Calculations on Sr$_2$HfTiO$_6$ in I4/m ((001) biaxial strain, ε = -0.5%) with DFT-PBEsol yield a volume of 12.5 Å³ per atom.

Calculations on Sc2GaAlO6 in Cm with DFT-PBEsol yield a volume of 10.9 Å³ per atom.

With DFT-PBEsol, we obtain for MgLa2TiO6 in P21/c (remark: doubtful) a hole mass (harmonic mean over directions) of 1.143 m_e.

With DFT-PBEsol, we obtain for caesium hexafluorotitanate in P$\bar{3}$m1 ((0001) biaxial strain, ε = -1.5%) a strain normal to the (0001) plane of 1.621 %.

Calculations on Zn$_5$S$_3$SeTe in Imm2 with DFT-PBE yield a calculated smallest direct gap of 1.038 eV.

Calculations on ordered Mg$_{0.5}$Zn$_{0.5}$Se in R$\bar{3}$m with WC (remark: doubtful: the gap is so narrow that the bands may be inverted) yield a hole mass (harmonic mean over directions) of 0.560 m_e.

Calculations on Sn$_2$GeSeTe$_2$ in P$\bar{3}$m1 (under biaxial strain of +1.6% in the (0001) plane, other dimensions fixed) with BLYP (remark: doubtful) yield an energy relative to the unstrained cell of 4.207 meV/atom.

As measured, unstrained BP (zinc blende, F-43m) has a band gap of 2.0 eV. Calculations on zincblende boron monophosphide (-1.5% strain applied along the [111] axis) with GW (G₀W₀@PBE) yield a calculated band gap of 1.78 eV.

Calculations on potassium lutetium sulfide in R$\bar{3}$m with vdW-DF yield an electron effective mass of 0.56 electron masses.

Calculations on GeSiN2O in P21 (+1.2% biaxial strain in the (001) plane) with DFT (LDA) yield a calculated band gap of 3.78 eV.

Calculations on NaLiFe$_2$F$_6$ in Amm2 (spin-unpolarized) with vdW-DF-cx yield an energy relative to the ferromagnetic start of 1367 meV per Fe atom.

Calculations on ThZr$_2$O$_6$ in P$\bar{3}$1m with DFT-PBEsol yield a volume of 14.1 Å³ per atom.

With DFT-PBE, we obtain for ordered Ga$_{0.5}$Al$_{0.5}$N in Cm an electron effective mass of 0.23 electron masses.

With DFT-r2SCAN, we obtain for zirconium orthosilicate in C2 a calculated smallest direct gap of 5.404 eV.

Calculations on ordered Mg$_{0.5}$Cd$_{0.5}$Te in Cm with DFT-PBE yield a lattice constant a of 16.07 Å, a lattice constant b of 9.280 Å, a lattice constant c of 7.588 Å, a density of 4.600 g/cm³, a mean distance to the nearest neighbour of 2.830 Å and a β of the conventional cell of 90.00 °.

With DFT-PBE, we obtain for HfVO$_4$ in P$\bar{4}$m2 (at p = 3 GPa) a magnetic moment of 0.17 μB per atom.

Calculations on In$_4$GaAlP$_6$ in Cm with rVV10 yield a hole mass (harmonic mean over directions) of 0.172 m_e.

With GFN1-xTB (tight binding), we obtain for h-boron nitride in P6$_3$/mmc (-1% strain applied along the [11$\bar{2}$0] axis) an electron effective mass of 0.71 electron masses.

Calculations on SnZn$_3$Hf$_4$O$_{12}$ in Im$\bar{3}$ (+2.4% [110] uniaxial strain, lateral dimensions fixed) with DFT-PBEsol yield a uniaxial stress, positive in tension of 7.112 GPa.

Experimentally, LiFePO4 (olivine, Pnma) has a = 10.337, b = 6.011, c = 4.695 Å (Pnma setting, X-ray powder diffraction, on the paper's own axes). Experimentally, unstrained LiFePO4 (olivine, Pnma) has a density of 3.6 g/cm³ (theoretical (X-ray) density). With DFT-PBEsol, we obtain for lithium ferrophosphate in Pnma (+1.5% strain applied along the [100] axis) (remark: not the ground state) a lattice constant a of 10.38 Å, a lattice constant b of 5.940 Å, a lattice constant c of 4.662 Å, a density of 3.644 g/cm³, a mean distance to the nearest neighbour of 1.694 Å and a shortest distance from P to its first shell of neighbours of 1.532 Å.

Calculations on IrCuAl in C2/m (at p = 2 GPa) with revPBE yield a calculated band gap of 0.00 eV.

Calculations on Ga$_5$AlP$_4$As$_2$ in Cm with DFT-PBEsol (remark: without LO-TO splitting) yield a highest zone-center phonon of 427 cm⁻¹.

As measured, HfSi (Pnma) has a formation enthalpy of -34 kcal/mol (298 K, listed as formation energy). Calculations on hafnium monosilicide in Cmmm with MS2 (remark: doubtful: it includes the strain energy of another functional's geometry) yield a formation energy of -0.38 eV per atom.

Calculations on Co$_3$NiCu$_3$Ag in P$\bar{6}$m2 with DFT-PBEsol yield a formation energy of 0.22 eV per atom.

Calculations on Mo3ReS6Se2 in Cm with r²SCAN+D3(BJ) yield a density of states within about 0.4 eV of the Fermi level of 0.258 states/eV per atom.

Calculations on Mg$_3$Cd$_3$S$_5$Se in P3m1 with SevenNet-l3i5 (machine-learned potential) (remark: without LO-TO splitting) yield a highest zone-center phonon of 350 cm⁻¹.

Calculations on Sc$_2$In$_2$Al$_3$N$_7$ in R3m with SevenNet-0 (machine-learned potential) yield a bulk modulus of 183 GPa.

Calculations on Y$_6$InAlN$_8$ in C2/m (-0.75% strain applied along the [100] axis) with PET-OMAD-S (machine-learned potential) yield a lowest optical phonon at the zone centre (negative if imaginary) of -63.16 cm⁻¹.

With PBE+D3(BJ), we obtain for HfSnO$_4$ in P$\bar{3}$m1 ((0001) biaxial strain, ε = -2%) a lattice constant a of 3.160 Å, a lattice constant c of 9.317 Å, a density of 7.444 g/cm³, a mean distance to the nearest neighbour of 2.090 Å, a shortest distance from Sn to its first shell of neighbours of 2.100 Å and a longest distance from Sn to its first shell of neighbours of 2.100 Å.

With SevenNet-l3i5+D3(BJ) (machine-learned potential), we obtain for WSeTe in P$\bar{6}$m2 an elastic constant C44 of 8.66 GPa.

With DFT-PBEsol, we obtain for a 2D sheet of NbWS$_2$Se$_2$ (+0.75% in-plane biaxial strain) a density of states within about 0.2 eV of the Fermi level of 0.524 states/eV per atom.

With PBE+D3(BJ), we obtain for HfZrF8 in P2 (remark: doubtful) a β of the conventional cell of 115.3 °.